Calculated properties

## trigonal Sr₁₀O(PO₄)₆ (P3)
r2SCAN meta-GGA results
volume: 15 Å³ per atom

## orthorhombic NbRh₂Zn (Pmmn)
r2SCAN meta-GGA results
volume: 15 Å³ per atom

## tetragonal Cs₃Ge₂I₇ (I4/mmm)
r2SCAN+rVV10 results
volume: 44 Å³ per atom

## tetragonal BaFe₈As₄ (I4/m)
r2SCAN meta-GGA results
volume: 16 Å³ per atom

## VMnGa (P63/mmc)
r2SCAN meta-GGA results
volume: 14 Å³ per atom

## tetragonal Cu₂ScSb₂O₄Se₂ (I4/mmm)
r2SCAN+rVV10 results
volume: 15 Å³ per atom

## tetragonal YTiCo (P4/nmm)
r2SCAN meta-GGA results
volume: 19 Å³ per atom

## rhombohedral La₃Co₂Ni₇ (R3̄m)
r2SCAN meta-GGA results
volume: 15 Å³ per atom

## CrNb2Te6 (P-1)
r2SCAN+rVV10 results
volume: 28 Å³ per atom

## tetragonal RbMgInBi₂ (I4̄m2)
r2SCAN+rVV10 results
volume: 34 Å³ per atom

## tetragonal CuAlAsO (P4/nmm)
r2SCAN meta-GGA results
volume: 14 Å³ per atom

## monoclinic Tl₂AgCrS₄ (C2/c)
r2SCAN+rVV10 results
volume: 25 Å³ per atom

## monoclinic Zr₄Ge₃Si (Pm)
r2SCAN meta-GGA results
volume: 18 Å³ per atom

## orthorhombic gadolinium chloride (GdCl₃) (Cmcm)
r2SCAN+rVV10 results
volume: 24 Å³ per atom
experiment: GdCl3 (P63/m): volume = 24.09 Å³/atom (diffraction)

## monoclinic C₄H₇N₉ (P2₁/c)
r2SCAN+rVV10 results
volume: 9 Å³ per atom
experiment: volume = 9.83 Å³/atom (200 K, diffraction)

## orthorhombic CuPtPSe₂ (Cmc2₁)
r2SCAN meta-GGA results
volume: 19 Å³ per atom